First-principles data

Experiment gives Na2O (Fm-3m) a volume of 14.25 Å³/atom (diffraction). tetragonal Na2O (space group P4_2/mnm) was studied in LDA, where its average volume per atom equals 15.6 Å^3/atom.

cubic LiTiRhPb (space group F-43m) was studied in PBEsol, where its average volume per atom equals 15.8 Å^3/atom.